Simulation summary

tetragonal La₂SnGe₂ (P4/mbm, tetragonal), neutral La_Sn, 30-atom simulation cell | DFT-HSE06 | density of states within about 0.4 eV of the Fermi level: 0.409 states/eV per atom
Heusler TiCo₂Al (Fm3̄m, cubic) | PBEsol+SOC | net moment: 0.24 μB per atom [lab value: saturation moment per atom = 0.185 μB]
Mg3LaAl8 (P3m1) | DFT-PBEsol | density of states within about 0.4 eV of the Fermi level: 0.418 states/eV per atom | shear modulus (Hill average): 33.89 GPa | Young's modulus (Hill average): 86.69 GPa | elastic constant C11: 107.1 GPa | elastic constant C12: 42.13 GPa | elastic constant C13: 42.04 GPa
cubic RhAg₇ (Fm3̄m, cubic) | optB88-vdW | density of states within about 0.4 eV of the Fermi level: 0.460 states/eV per atom
triclinic MnFeCo₃Ni₂Pd (P1̄, triclinic) | DFT-HSE06 | net moment: 1.87 μB per atom
monoclinic ScAlNb₂O₈ (Cm, monoclinic), neutral Vac_O (site 3 of 8), 36-atom simulation cell | DFT-PBEsol | calculated widest gap near the Fermi level: 2.945 eV | calculated gap between filled and empty levels: 0.000 eV
monoclinic ordered Si₀.₅Ge₀.₃₁₂₅Sn₀.₁₈₇₅ (Cm, monoclinic), Co_Si (site 7 of 8), 1 out of 16 | DFT-r2SCAN | lattice constant a: 17.65 Å | lattice constant b: 3.945 Å | lattice constant c: 13.35 Å | mean distance from the doped site to its 4 nearest neighbours: 2.373 Å | change in volume per atom: -1.540 %
orthorhombic Ru₂Ni₃Al₅ (Cmmm, orthorhombic), (100)-oriented surface, film thickness 4.1 Å | DFT-PBEsol | work function: 4.80 eV
beta-Mn-type Mo₃Al₂C, P_C, 1 out of 4 | DFT-HSE06 (remark: doubtful: it includes the strain energy of another functional's geometry) | substitution energy: -0.24 eV
tetragonal Sc₄ZrRh₅ (P4/mmm, tetragonal), (110)-oriented surface, film thickness 9.1 Å | r2SCAN+D3(BJ) | calculated band gap: 0.00 eV
orthorhombic Cs₂AgVS₄ (Fddd, orthorhombic), Sn_V, 1 out of 4 | MACE-MPA-0 (machine-learned potential) | substitution energy: 2.53 eV
hexagonal ScCuIn (P6₃/mmc, hexagonal) | HISS | calculated band gap: 0.00 eV
rhombohedral ordered In₀.₆Al₀.₄P₀.₆Sb₀.₄ (R3m, rhombohedral), (112̄0)-oriented surface, film thickness 6.3 Å | DFT-PBEsol | surface energy: 0.60 J/m²
Ti₂WRh, thin (110)-oriented layer, t ≈ 9 Å, outermost Ti atoms replaced with Cr | DFT-r2SCAN | net moment: 0.50 μB per atom
trigonal ordered Ba₀.₅Sr₀.₅ZnSi₀.₅Sn₀.₅ (P3m1, trigonal) | optPBE-vdW | density of states within about 0.2 eV of the Fermi level: 0.277 states/eV per atom
hexagonal YSi₂ (P6/mmm, hexagonal), (101̄1)-oriented surface, film thickness 7.8 Å | r2SCAN+SOC (remark: doubtful: it includes the strain energy of another functional's geometry) | surface energy: 0.61 J/m²
cubic MgTaRuIr (F4̄3m, cubic), (110)-oriented surface, film thickness 19.8 Å | DFT (LDA) | work function: 4.67 eV
anatase TiO2 (I41/amd) | GW (G₀W₀@r2SCAN) | calculated widest gap near the Fermi level: 3.760 eV | calculated gap between filled and empty levels: 3.760 eV [lab value: band gap = 3.23 eV (anatase)]
trigonal ordered Mg₀.₅Cd₀.₅S (P3m1, trigonal), neutral Mgᵢ, 32-site supercell, all Δμ = 0 relative to the elemental phases | DFT-HSE06 | defect formation energy: 1.63 eV
trigonal ordered Ga₀.₂₅Al₀.₇₅As₀.₂₅Sb₀.₇₅ (P3m1, trigonal), (112̄0)-oriented surface, film thickness 8.5 Å | sX-LDA | calculated band gap: 1.55 eV
tetragonal CaSn₂S₃ (I4/mmm, tetragonal) | rev-vdW-DF2 (remark: doubtful: it includes the strain energy of another functional's geometry) | energy of formation: -1.16 eV per atom
orthorhombic VIr, (100)-oriented surface, film thickness 11.5 Å | r2SCAN+SOC | surface energy: 3.40 J/m²
triclinic W₂Mo₁₃ (P1̄, triclinic), (100)-oriented surface, film thickness 10.2 Å | DFT-r2SCAN | surface energy: 3.36 J/m²
cubic MnCoPtGa (F4̄3m, cubic), (110)-oriented surface, film thickness 4.2 Å | DFT-r2SCAN | density of states within about 0.2 eV of the Fermi level: 0.551 states/eV per atom | spin polarisation near the Fermi level: -18.31 % | largest spin moment on one atom: 3.997 μB
hexagonal Mg₃Y₃IrZn₂ (P6̄2m, hexagonal) | DFT-PBEsol | density of states within about 0.2 eV of the Fermi level: 1.143 states/eV per atom
SiSe (Cmc21) | PET-OMAD-S+D3(BJ) (machine-learned potential) | volume: 22.3 Å³ per atom
tetragonal TiNb₇ (I4/mmm, tetragonal), (100)-oriented surface, film thickness 11.5 Å | HSEsol | density of states within about 0.2 eV of the Fermi level: 1.110 states/eV per atom
trigonal ordered Ga₀.₅Al₀.₅BN₂ (P3m1, trigonal), Pb_Ga (site 2 of 2), 25% Pb doping | PBE0 (remark: doubtful) | net spin moment of the cell: 0.280 μB | largest spin moment on one atom: 0.102 μB
CdZn3S3Se (Pma2), neutral Zn vacancy (next to 2 S and 2 Se), 32-atom cell | DFT-HSE06 (remark: doubtful: the run may have ended in a false, metastable or unconverged electronic or spin state) | calculated widest gap near the Fermi level: 2.478 eV | net spin moment of the cell: 0.250 μB | largest spin moment on one atom: 0.039 μB
tetragonal Mg₄Pd₅Bi (P4/mmm, tetragonal) | DFT-r2SCAN | volume: 16.8 Å³ per atom
hexagonal TiCu₃Al₂ (P6₃/mmc, hexagonal), neutral Vac_Al, 48-site supercell, all Δμ = 0 relative to the elemental phases | DFT-PBEsol | defect formation energy: 1.59 eV
tetragonal NbOBr₃ (P4̄2₁m, tetragonal), Se_Br (1-fold site), 1 out of 24 | DFT-PBEsol | net spin moment of the cell: 1 μB | largest spin moment on one atom: 0.914 μB